compound  symmetry  functional  remark  atomic volume [A^3/atom]  experiment
cubic Li<sub>3</sub>Tl  #225  rev-vdW-DF2  -  18.6  volume 18.55 Å³/atom (diffraction)
L10 NiFe  P4/mmm  HISS  doubtful: the cell isn't fully relaxed  12.4  volume 11.49 Å³/atom (diffraction)